DFT results

With r2SCAN+D3(BJ)-ATM, we obtain for the (110) facet of BSbO₄ (I4₁/amd) (4.4 Å slab) a computed smallest direct gap of 2.094 eV.
With WC, we obtain for the (110) surface of zinc-blende AlP (F-43m) (7.8 Å film) a computed smallest direct gap of 1.751 eV. In the lab, bulk AlP (zincblende, F-43m) shows a smallest direct gap of 3.62 eV (300 K, excitonic gap, photoluminescence).
Calculations on beta-Y₂Si₂O₇ (C2/m) with PBEsol yield a computed smallest direct gap of 4.860 eV.
With HSE06@PBE, we obtain for the (001) surface of rutile SnO2 (P42/mnm) (6.5 Å film) a computed smallest direct gap of 2.210 eV. When bulk SnO2 (rutile, P42/mnm) is measured, the band gap is 3.8 eV (powder, UV-vis-NIR diffuse reflectance).
Calculations on the (112̄0) facet of GaAlAsSb (P3m1) (4.2 Å slab) with LDA yield a computed smallest direct gap of 1.683 eV.
With HSE06@PBE, we obtain for the (112̄0) facet of Cs₂O (R3̄m) (6.4 Å slab) a computed smallest direct gap of 1.885 eV. As measured, bulk Cs2O (R-3m) has a smallest direct gap of 2.2 eV (powder, 4.2 K, optical absorption).
Calculations on the (110) facet of rocksalt NaH (3.4 Å slab) with revPBE yield a computed smallest direct gap of 3.284 eV.
Calculations on the (112̄0) facet of Al₂AsBi (P3m1) (4.2 Å slab) with HSE06 yield a computed smallest direct gap of 2.219 eV.
With PBE, we obtain for the (100) facet of Nb₂O₅ (Pmmn) (9.5 Å slab) a computed smallest direct gap of 1.811 eV. Experiment gives bulk Nb2O5 (orthorhombic, Pbam) a band gap of 3.5 eV.
Calculations on low quartz (SiO₂) with LDA yield a computed smallest direct gap of 6.006 eV. When SiO2 (P42/mnm) is measured, the optical gap is 8.75 eV (single crystal, 290 K, optical absorption threshold).
Calculations on the (112̄0) facet of Cd₂PCl (P3m1) (6.4 Å slab) with HSE03 yield a computed smallest direct gap of 1.720 eV.
With PBEsol, we obtain for the (112̄0) facet of Ga₃AsSb₂ (P3m1) (8.5 Å slab) a computed smallest direct gap of 0.931 eV.
Calculations on a nanosheet of BN (P6̄m2) (4-layer stack) with GLLB-SC yield a computed smallest direct gap of 7.570 eV. Measurements on BN (hexagonal (h-BN), P63/mmc) find a smallest direct gap of 6.45 eV (film, doped, 300 K, photocurrent excitation spectroscopy).
Calculations on a sheet of δ-GaSe (P63mc) (2 layers) with r2SCAN+rVV10 yield a computed smallest direct gap of 2.052 eV. When GaSe (P63mc) is measured, the band gap is 3.0 eV (film, 2 layers, 77 K, scanning tunnelling spectroscopy).
With HSE06@PBE, we obtain for the (11-20) surface of Ca2Zn2S3Se (P3m1) (8.3 Å film) a computed smallest direct gap of 3.318 eV.
With PBE+D3(BJ), we obtain for a nanosheet of ScAsSe₂Te (R3m) (1 layer thick) a computed smallest direct gap of 1.256 eV.